DD-r2SCANH with spin-orbit coupling run on Zn₄In₂As₃I₅ [Pmm2] finished: theoretical band gap = 1.50 eV
DD-r2SCANH with spin-orbit coupling run on beryllium telluride BeTe [P6₃mc] finished: theoretical band gap = 2.94 eV [measured: BeTe (F-43m): band gap = 2.8 eV (indirect)]
DD-r2SCANH with spin-orbit coupling run on CuSi₂BAs₄ [I4̄] finished: theoretical band gap = 0.67 eV
HSE run on yttrium actinium beryllium oxide YAc₃Be₄O₁₀ [P1] finished: theoretical band gap = 5.92 eV
HSE run on Th3N4 [I-43d] finished: theoretical band gap = 2.73 eV [measured: Th3N4 (R-3m): band gap = 1.7 eV]
HSE run on magnesium palladium oxide MgPd₃O₄ [Pm3̄n] finished: theoretical band gap = 0.40 eV
HSE run on Ba₂MgB₆O₁₂ [R3̄] finished: theoretical band gap = 7.08 eV [measured: optical gap = 6.97 eV (single crystal, UV transmission cut-off)]
r2SCANh run on HfGeO₄ [Cmcm] finished: theoretical band gap = 4.45 eV
HSE run on barium yttrium oxide Ba₂Y₂O₅ [C2/m] finished: theoretical band gap = 4.35 eV
PBE0 run on BiAsO₃ [R3c] finished: theoretical band gap = 4.23 eV
G0W0 with spin-orbit coupling run on Zn₃Se₂Cl₂ [P4̄m2] finished: theoretical band gap = 3.74 eV
HSE run on bismuth tin telluride Bi₂SnTe₄ [R3̄m] (remark: without spin-orbit coupling) finished: theoretical band gap = 0.79 eV
HSE run on Na₆LiSc₁₄As₇S₁₄ [P3̄] finished: theoretical band gap = 0.76 eV
HSE run on CaHf₄TiCo₄PtSb₆ [P3m1] finished: theoretical band gap = 0.23 eV
r2SCAN+rVV10 run on CuSbTe₂ [Cmc2₁] finished: theoretical band gap = 0.32 eV
r²SCAN run on HoPdGa intermetallic [Pnma] (remark: 4f levels left out) finished: theoretical band gap = 0.00 eV
HSE run on scandium molybdenum oxide Sc₆MoO₁₂ [R3̄] finished: theoretical band gap = 3.80 eV
HSE run on MoTeSe [Pbca] finished: theoretical band gap = 1.65 eV
HSE run on orthorhombic ZnAs finished: theoretical band gap = 0.91 eV [measured: band gap = 0.9 eV (diffuse reflectance)]
r²SCAN run on AgZn2InS4 [Pmn21] finished: theoretical band gap = 1.61 eV [measured: Ag0.5In0.5ZnS2 (alloy): optical gap = 1.95 eV (solid solution of ZnS and AgInS2)]
HSE run on KGa₃Al₂SnP₆ [P3m1] finished: theoretical band gap = 0.88 eV
DD-r2SCANH with spin-orbit coupling run on SiI₂ [R3̄m] finished: theoretical band gap = 2.30 eV
HSE run on magnesium gallium aluminum oxide MgGaAlO₄ [P4₁22] finished: theoretical band gap = 5.58 eV
HSE run on Cs₂Zn₃Sn₂ intermetallic [I2₁3] finished: theoretical band gap = 0.76 eV
HSE run on yttrium tungsten oxide Y₂WO₆ [Pbcn] finished: theoretical band gap = 3.80 eV
vdW-DF3-opt2 run on Hf₂B₂As [R3̄m] finished: theoretical band gap = 0.00 eV
HSE06+D3 run on W₂MoSe₄S₂ [R3m] finished: theoretical band gap = 0.63 eV
r2SCANh run on Cu5ZnPt2O8 [Immm] finished: theoretical band gap = 1.35 eV
HSE run on Ca₂Ge₃F₁₅ [P1] finished: theoretical band gap = 6.71 eV
HSE run on Ca₂Mg₂(CN₂)N₂ [Pnma] finished: theoretical band gap = 2.18 eV
r²SCAN run on PdSe2 [C2/c] finished: theoretical band gap = 0.14 eV [measured: PdSe2 (layered pentagonal, Pbca): band gap = 0.5 eV (optical transmission and reflection)]
DD-r2SCANH run on sodium sulfide Na₂S₃ [C2/c] finished: theoretical band gap = 3.08 eV